Calculated properties

According to r2SCAN+rVV10, CsBa2AgHg2Te2Se2F2 (space group Cm) has a cell volume per atom of 28.7 A^3/atom.
According to DFT-r2SCAN, SnTaO4 (space group C2/c) has a cell volume per atom of 12.8 A^3/atom.
According to DFT-HSE06, CaLa23V7BO48 (space group Pm) has a cell volume per atom of 15.8 A^3/atom.
According to DFT-r2SCAN, Ac2ZnO4 (space group P42/ncm) has a cell volume per atom of 15.0 A^3/atom.
According to HSE06+D3, CsNaLiGaAs2 (space group Pbcm) has a cell volume per atom of 23.1 A^3/atom.
At the r2SCAN+rVV10 level, BaCaMgTe3 (space group C2/m) shows a cell volume per atom of 34.4 A^3/atom.
At the r2SCAN+rVV10 level, Na4Rh2As4H (space group P4/mnc) shows a cell volume per atom of 16.9 A^3/atom.
According to DFT-r2SCAN, Sc2InO (space group Cmcm) has a cell volume per atom of 17.5 A^3/atom.
According to DFT-r2SCAN, TlSr2NbO6 (space group P21/c) has a cell volume per atom of 14.0 A^3/atom.
According to DFT-r2SCAN, Cs8H3S (space group R-3m) has a cell volume per atom of 57.8 A^3/atom.
At the DFT-r2SCAN level, B1 HfC (treated as non-magnetic) shows a cell volume per atom of 12.5 A^3/atom.
At the DFT-r2SCAN level, Ta2FeOsAl2 (space group Cmcm) shows a cell volume per atom of 14.9 A^3/atom.
At the DFT-HSE06 level, FeNbO4 (space group Cc) shows a cell volume per atom of 11.1 A^3/atom. In the lab, FeNbO4 (P2/c) shows a volume of 10.82 Å³/atom (diffraction).
At the DFT-r2SCAN level, Zr36Ni11SnN12 (space group Pmm2) shows a cell volume per atom of 16.4 A^3/atom.
According to DFT-r2SCAN, Rb2Sn2O3 (space group R-3m) has a cell volume per atom of 23.4 A^3/atom. Experimentally, it has a volume of 23.07 Å³/atom (diffraction).
According to DFT-HSE06, Sr3Ge7Si5O27 (space group P1) has a cell volume per atom of 12.9 A^3/atom.
At the DFT-HSE06 level, sillimanite (Al2SiO5) shows a cell volume per atom of 10.4 A^3/atom. In experiments on Al2SiO5 (Pnma), the volume is 10.37 Å³/atom (diffraction).
According to DFT-r2SCAN, TaNbSnC (space group R-3m) has a cell volume per atom of 15.9 A^3/atom.
At the revTPSS level, BaPdPtGe2 (space group I-4m2) shows a cell volume per atom of 21.5 A^3/atom.
According to DFT-HSE06, NaLa5Si12O2N20 (space group P4) has a cell volume per atom of 12.4 A^3/atom.
At the r2SCAN+rVV10 level, Li2Si7As6 (space group C2/m) shows a cell volume per atom of 21.6 A^3/atom.
According to DFT-r2SCAN, CsBa2W2ReO12 (space group P2/c) has a cell volume per atom of 18.1 A^3/atom.
At the DFT-r2SCAN level, InGa3Ge2S2 (space group Pc) shows a cell volume per atom of 23.4 A^3/atom.
At the DFT-HSE06 level, K3DySc2O6 (space group P63/mcm) shows a cell volume per atom of 14.4 A^3/atom.
According to r2SCAN+rVV10, BaLa8 (space group I4/mmm) has a cell volume per atom of 37.6 A^3/atom.
According to r2SCAN+rVV10, HgGeTeO6 (space group P312) has a cell volume per atom of 12.2 A^3/atom.
At the DFT-r2SCAN level, LaPd3Se4 (space group Pm-3n) shows a cell volume per atom of 22.2 A^3/atom.
At the r2SCAN+rVV10 level, Cu5Mg9BeAl5Te20 (space group I-4) shows a cell volume per atom of 29.5 A^3/atom.
According to DFT-r2SCAN, YRu4Ge2 (space group P42/mnm) has a cell volume per atom of 16.0 A^3/atom.
According to DFT-HSE06, Mg2SnIrSbO8 (space group C2) has a cell volume per atom of 11.8 A^3/atom.
According to DFT-r2SCAN, GaRh3Se6 (space group I41/amd) has a cell volume per atom of 21.5 A^3/atom.
At the DFT-r2SCAN level, Ca2Al2Hf2O9 (space group Pbcn) shows a cell volume per atom of 12.5 A^3/atom.